formula	space group	system	theory	remark	result	experimental value
Hf1 S1 Se1	P2_1/m	uniaxially strained by +1.6% along [001]	GW (G0W0@PBE)	-	computed direct gap E_g,dir 1.493 eV	-
Hf1 Nb1 O8 Ti2	Cm	-	GGA-PBEsol	-	computed VBM–CBM gap 0.00 eV	-
ordered Ta0.25Nb0.75Co3	Pmm2	-	GGA-PBEsol	-	lattice parameter along the a axis 4.102 Å; lattice parameter b 5.107 Å; unit-cell parameter c 8.846 Å; density 10.46 g/cm3; mean nearest-neighbour distance 2.456 Å; shortest Ta–neighbor distance in the first coordination shell 2.555 Å	-
BaAl2TiO6	R32	-	GGA-PBE	-	hole effective mass m_h* harmonically averaged over directions 1.036 m0	-
Ga3 In2 N6 Y1	P3m1	under biaxial strain of +0.75% in the (0001) plane	GGA-PBEsol	-	average volume per atom 13.9 Å3/atom	-
Co2HfGa2	I4/mmm	-	MACE-MPA-0 (machine-learned potential)	-	frequency of the lowest Γ-point optical mode (negative values denote imaginary frequencies) 48.08 cm⁻¹	-
ordered Sn0.5Si0.5O2	P2_1/c	uniaxially strained by -1% along [100]	TPSS	-	average volume per atom 9.9 Å3/atom	-
hcp Li	P63/mmc	-	PET-OMat-S (machine-learned potential)	-	shear modulus (VRH average) 4.31 GPa; VRH-averaged elastic modulus E 11.60 GPa; total energy with respect to the body-centered cubic phase -0.44 meV/atom; Hill-averaged Poisson ratio 0.346; polycrystalline longitudinal sound velocity 5.657 km s⁻¹; transverse wave speed c_T in a polycrystalline solid 2.741 km s⁻¹	Li (Im-3m): longitudinal speed of sound = 6000 m/s, transverse speed of sound = 2.8 km/s; Li (phase not stated): shear modulus = 4.2 GPa (83 K, low reliability), Young's modulus = 11.5 GPa (83 K, low reliability), Poisson's ratio = 0.359 (83 K)
Ce2ZrS6	P-3m1	-	DFT-LDA	-	frequency of the lowest Γ-point optical mode (negative values denote imaginary frequencies) 46.75 cm⁻¹	-
akimotoite (MgSiO3)	R-3	-1% uniaxial strain along [0001]	rigid-ion Morse (force field)	-	average volume per atom 9.2 Å3/atom	unstrained MgSiO3 (R-3): volume = 8.75 Å³/atom (diffraction)
Nb2 W5	C2/m	-	GGA-PBEsol	-	lattice parameter along the a axis 9.546 Å; lattice parameter b 4.502 Å; unit-cell parameter c 5.280 Å; density 16.26 g/cm3; mean nearest-neighbour distance 2.746 Å; conventional unit cell angle β 95.84 deg	-
TiWNi2Si4	P2/m	-	GGA-PBE	-	D(E) averaged from about 0.2 eV below to about 0.2 eV above E_F 0.461 states/eV per atom	-
C1 Ta1	P6_3/mmc	under 10 GPa pressure	GGA-PBE	-	D(E) averaged from about 0.2 eV below to about 0.2 eV above E_F 0.417 states/eV per atom	-
ordered In0.5Al0.5P	P-4m2	under biaxial strain of +1% in the (001) plane	GW (G0W0@PBE)	-	computed direct gap E_g,dir 2.236 eV	In0.5Al0.5P (alloy, F-43m): smallest direct gap = 2.61 eV (film, 6e+17 carriers per cm³, p-type cladding layer in laser structure, photoreflectance)
F6 Li2 Nb1 V1	R3	[0001], [11-20] shear strain component = +2.25%	GGA-PBEsol	doubtful	electron band mass 2.30 m0	-
Al1 As1 O4	I-4	-	HSE06@PBE	-	computed direct gap E_g,dir 6.200 eV	-